{"compound": "Zr4Ti3N7", "space_group": "P-1", "method": "DFT-LDA", "electronic density of states near the Fermi level (within about 0.4 eV) [states/eV per atom]": 0.383}
{"compound": "BaSrTl4O4", "space_group": "P2/m", "method": "rev-vdW-DF2", "remark": "doubtful", "directionally averaged hole effective mass (harmonic mean) [m0]": 0.628}
{"compound": "Mo3Ni2O8", "space_group": "P6_3mc", "system": "indium replacing nickel (In_Ni) (6-fold site), substitution level 1/4", "method": "r2SCAN+rVV10", "remark": "doubtful: the cells may differ in a second way, such as a distortion that only some of them made, so their differences needn't come from the stated change", "calculated maximum gap around the Fermi energy [eV]": 0.612, "calculated energy separation between the highest filled and lowest empty states [eV]": 0.000, "experiment": "undoped Mo3Ni2O8 (polar hexagonal A2Mo3O8 (kamiokite type), P63mc): band gap 1.7 eV (single crystal, optical transmittance)"}
{"compound": "Pd5Ti3", "space_group": "Ibam", "system": "neutral titanium vacancy (V_Ti) (next to 10 Pd and 2 Ti), 32-atom supercell", "method": "HSE06 hybrid DFT", "electronic density of states near the Fermi level (within about 0.4 eV) [states/eV per atom]": 0.507}
{"compound": "ScSe2", "system": "film, in (001) orientation,, around 10 angstroms thick, outermost selenium swapped out for tellurium", "method": "DFT (PBEsol)", "E_vac − E_VBM [eV]": 4.3}
{"compound": "MgTiRh4Zn2", "space_group": "P4/mmm", "method": "r2SCAN meta-GGA", "unit-cell parameter a [Å]": 4.271, "lattice constant c [Å]": 6.077}
{"compound": "Ag3PSe4", "space_group": "P-43n", "system": "neutral phosphorus vacancy (V_P), 32-atom supercell", "method": "DFT (PBEsol)", "remark": "doubtful: the cell's symmetry or starting geometry may have kept it from a lower structure", "cell spin magnetic moment [μB]": 0.942, "largest local spin magnetic moment μ_spin [μB]": 0.108}
{"compound": "ZnCd2MgTe3S", "space_group": "Cm", "method": "DFT-LDA", "CBM effective mass [m0]": 0.10}
{"compound": "calcite-type indium borate", "space_group": "R-3c", "method": "DFT (PBEsol)", "CBM effective mass [m0]": 0.44}
{"compound": "Pt3Pd3GeSi2", "space_group": "P3", "system": "neutral Pt vacancy, 27-atom cell", "method": "optB86b-vdW", "electronic density of states near the Fermi level (within about 0.4 eV) [states/eV per atom]": 0.249}
{"compound": "hafnium digermanide", "system": "film, in (100) orientation,, roughly 8 angstroms thick", "method": "optB88-vdW", "electronic density of states near the Fermi level (within about 0.2 eV) [states/eV per atom]": 0.680}
{"compound": "indium bismuthide", "space_group": "Cmce", "system": "neutral native indium interstitial (In_i), 32-atom supercell", "method": "DFT (PBEsol)", "electronic density of states near the Fermi level (within about 0.4 eV) [states/eV per atom]": 0.516}
{"compound": "NiPdCo2", "space_group": "P-6m2", "method": "HISS", "electronic density of states near the Fermi level (within about 0.2 eV) [states/eV per atom]": 0.270, "spin polarization P close to the Fermi level [%]": -23.17, "largest local spin magnetic moment μ_spin [μB]": 2.205}
{"compound": "Pd9Ti2Ge", "space_group": "P4/mmm", "method": "BEEF-vdW", "electronic density of states near the Fermi level (within about 0.4 eV) [states/eV per atom]": 0.379}
{"compound": "La3SeS2", "space_group": "P-3m1", "system": "neutral S vacancy, 24-atom cell", "method": "r2SCAN meta-GGA", "average outward displacement of the defect's nearest neighbors [Å]": 0.044, "max. displacement of host atoms [Å]": 0.048}
{"compound": "InB5P3As3", "space_group": "Cm", "system": "neutral boron vacancy (V_B) (site 2 of 5), pure-element reservoirs, 36-atom supercell", "method": "DFT-LDA", "remark": "doubtful: it includes the strain energy of another functional's geometry", "E_form [eV]": 0.2}